Ca3Co2O6 (R-3c): calculated and measured properties

### Lattice constant c
| source | value | notes |
|---|---|---|
| HSE06 | 10.34 Å | calculated |
| r2SCAN | 10.4 Å | calculated |
| PBE+U | 10.46 Å | calculated |
| measured | 10.384 Å | powder, 300 K, X-ray diffraction |
| measured | 10.383 Å | rhombohedral, 35 K, hexagonal setting, powder neutron diffraction |